Calculated properties

At the GGA-PBEsol level, ScPtRhZn (I-4m2) shows a formation energy of -0.9 eV atom⁻¹. At the DD-RSH-CAM level, MgHgO2 (C2/c) shows a calculated E_gap of 3.9 eV. At the rev-vdW-DF2 level, GaAl3P2Sb2 (P-4m2) (under uniaxial strain of -1% in the [001] direction) shows an average volume per atom of 25 A^3/atom. According to MACE-MPA-0+D3(BJ) (machine-learned potential), Sb4Se4TeS (P2/m) (-1% biaxial strain in the (001) plane) has an average volume per atom of 26 A^3/atom. At the r²SCAN level, Sr2MgS3 (P-3m1) shows a hole effective mass (harmonic mean over directions) of 0.557 m0. At the GGA-PBEsol level, KIF2 (P6_3/mmc) shows a calculated direct band gap of 1.589 eV. According to r²SCAN+D3(BJ), Hf2TiS4Se2 (Cm) has a hole effective mass (harmonic mean over directions) of 0.305 m0. At the HSE level, ScSbNi2O6 (R3) (remark: not the ground state) shows a calculated E_gap of 4.2 eV. At the TPSS level, PtRh3 (P4/mmm) shows an average volume per atom of 14 A^3/atom. At the r²SCAN level, AgSn4 (I4/mmm) (remark: doubtful) shows a DOS within ~0.2 eV of EF of 0.444 states/eV per atom. At the HISS level, Rb3LuCl6 (R-3) shows an average volume per atom of 35 A^3/atom. Experiment gives Ca2SnO4 (Pbam) a volume of 13.02 Å³/atom (diffraction). At the r²SCAN level, Ca2SnO4 (Pnma) shows an average volume per atom of 16 A^3/atom. According to DFT-LDA, Ag3BiTe4 (C2/m) has a DOS within ~0.2 eV of EF of 0.385 states/eV per atom. At the SG4 level, Ti3GaC (Pm-3m) shows a lowest zone-centre optic mode frequency (negative when imaginary) of 167.2 1/cm. At the GGA-PBEsol level, CuPdAs (F-43m) shows a lowest zone-centre optic mode frequency (negative when imaginary) of 134.4 1/cm. According to HSEsol, GaAlB3N5 (R3m) (-0.75% (0001) biaxial strain) has an average volume per atom of 8 A^3/atom. According to r²SCAN, Ga3AlP4 (R3m) (-1.6% uniaxial strain along [0001]) has an average volume per atom of 20 A^3/atom. According to r²SCAN, Li6YLuSb4 (C2/m) has an average volume per atom of 21 A^3/atom. At the MACE-MPA-0 (machine-learned potential) level, SnHf4O9 (C2) shows an average volume per atom of 16 A^3/atom. According to MACE-MPA-0 (machine-learned potential), W4Rh (R-3m) has a formation energy of 0.1 eV atom⁻¹. According to r²SCAN, CdCuOS (P4/nmm) ((100) plane strained biaxially by +1.5%, remaining dimensions unchanged) has a lowest zone-centre optic mode frequency (negative when imaginary) of 23.84 1/cm. At the GGA-PBEsol level, ZrZnBi (I4/mmm) shows a DOS within ~0.2 eV of EF of 0.489 states/eV per atom, a G_VRH of 39.00 GPa, a Hill-averaged Young's modulus of 99.56 GPa, an elastic modulus C11 of 104.0 GPa, an elastic modulus C12 of 63.20 GPa and an elastic modulus C13 of 47.32 GPa. According to HISS, CsH2I (Pmmn) ((001) plane strained biaxially by +2.4%, remaining dimensions unchanged) has a calculated direct band gap of 5.837 eV. According to HSE, Cd4BeSeTe4 (I-4m2) has a lowest zone-centre optic mode frequency (negative when imaginary) of 30.65 1/cm.